Simulation summary

In the lab, unstrained TiRu (Pm-3m) shows a volume of 14.42 Å³/atom (diffraction). MACE-MPA-0 (machine-learned potential) predicts that B2 TiRu [No. 221] (biaxial ε_∥ = +2.4%, (111) plane) has a volume of 14.9 Å³ per atom.

LDA predicts that a 2D slab of Re2S3Se has an electronic DOS in a window of about ±0.2 eV centered on the Fermi energy of 0.235 states/eV per atom.

PBE predicts that RuCoNi2Si8 [P4mm] has a volume of 13.6 Å³ per atom.

AM05 gives SiGe [Pmma] (-3% biaxial strain in the (010) plane) a volume of 20.6 Å³ per atom.

mBJ predicts that YScAlN3 [No. 44] (ε_[001] = +2.4%, uniaxial) has a calculated E_g^dir of 1.926 eV.

PBE predicts that LiAlSn2P4 [No. 82] (P = 3 GPa) has a volume of 22.3 Å³ per atom.

PBEsol predicts that InGaNSb [No. 156] has a volume of 21.4 Å³ per atom.

PBEsol gives NiAuSn8 [No. 21] (remark: doubtful: the k-mesh, or the interpolation on it, may be too coarse) a unit cell dimension a of 6.401 angstrom, a b-axis lattice constant of 11.42 angstrom and a lattice parameter c of 6.427 angstrom.

SevenNet-0 (machine-learned potential) gives RuIrCo [No. 156] (P = 12 GPa) a volume of 12.7 Å³ per atom.

PET-MAD-S 1.6 (machine-learned potential) gives a sheet of BiSbSe3 (remark: without LO-TO splitting) a highest optical phonon frequency at Γ of 201 cm^-1.

PBEsol gives HfTa4W2C7 [No. 160] (biaxial ε_∥ = -1.5%, (0001) plane) a volume of 10.7 Å³ per atom.

PBEsol predicts that Al2PAs [No. 115] has a calculated E_g^dir of 1.333 eV.

PBE predicts that MoReS4 [No. 187] (lattice parameters set to MoReSe4 values) has an electronic DOS in a window of about ±0.2 eV centered on the Fermi energy of 0.482 states/eV per atom.

MACE-MPA-0 (machine-learned potential) gives Cu2FeSnSe4 [Fmm2] (-2.4% biaxial strain in the (100) plane) a volume of 23.0 Å³ per atom.

GFN1-xTB (tight binding) predicts that Ga4P2AsSb [No. 111] (lattice parameters set to In4P2AsSb values) has a Hill shear modulus of 23.99 GPa, a polycrystalline Young's modulus (Hill) of 55.57 GPa, an elastic stiffness constant C11 of 53.81 GPa, an elastic stiffness constant C12 of 14.19 GPa, an elastic stiffness constant C13 of 13.20 GPa and an elastic stiffness constant C33 of 55.09 GPa.

PBE gives a 2D slab of Mo3Se2S4 an ionization potential of 5.69 eV.